According to BEEF-vdW, the L21 ZrNi2Sn (110) surface (film thickness 11.0 Å) has a density of states within about 0.2 eV of the Fermi level of 0.804 states/eV per atom.
At the PBEsol level, Pd3Cu2 in P4/mmm shows a density of states within about 0.2 eV of the Fermi level of 1.055 states/eV per atom, a shear modulus (Hill average) of 52.88 GPa, a Young's modulus (Hill average) of 145.1 GPa, an elastic constant C11 of 264.2 GPa, an elastic constant C12 of 130.4 GPa and an elastic constant C13 of 177.5 GPa.
At the vdW-DF level, the AlGeO3 (10-10) surface in P-31m (film thickness 12.6 Å) shows an electron affinity of 3.57 eV.
At the PBEsol level, SrCaRh2Ge2 in P4mm shows a density of states within about 0.4 eV of the Fermi level of 0.563 states/eV per atom, a shear modulus (Hill average) of 35.27 GPa, a Young's modulus (Hill average) of 86.34 GPa, an elastic constant C11 of 143.3 GPa, an elastic constant C12 of 54.28 GPa and an elastic constant C13 of 38.19 GPa.
At the MACE-MPA-0 (machine-learned potential) level, a neutral Sc vacancy in ScZr3N in Pm-3m (35-atom cell, from the pure elements) shows a formation energy of 2.18 eV.
According to HSE06, a neutral H interstitial in Ba3Se2Po in P-3m1 (24-atom cell) (remark: doubtful: differences from other cells or methods may come from unequal k-meshes, smearings or other settings) has a largest spin moment on one atom of 0.108 μB.
At the PET-OMat-S (machine-learned potential) level, MgPt3 in Pm-3m shows a volume of 15.5 Å³/atom. Experimentally, MgPt3 (P4/mmm) has a volume of 14.00 Å³/atom (diffraction).
At the PBEsol level, the Pt4PdCu4 (110) surface in I4/mmm (film thickness 11.3 Å) shows a surface energy of 2.13 J/m2.
At the WC level, VW3O8 in Immm shows a density of states within about 0.4 eV of the Fermi level of 0.401 states/eV per atom, a spin polarisation near the Fermi level of -1.07 % and a largest spin moment on one atom of 1.335 μB.
According to HSE06, a neutral Al vacancy defect in BaZnAlSi2 in I-4m2 (25 atoms per supercell) has a density of states within about 0.4 eV of the Fermi level of 0.242 states/eV per atom.
According to PBEsol, a neutral Pd vacancy defect (next to 2 Fe, 8 Pd and 2 Ti) in Ti3FePd12 in P-6m2 (48-atom supercell, referenced to the pure elements) has a formation energy of 2.08 eV.
At the r2SCAN+rVV10 level, a Nb-on-Ga substitution in Ga2S2Te in I4_1md (on 1 of 16 sublattice sites) shows a net spin moment of the cell of 2 μB and a largest spin moment on one atom of 1.224 μB.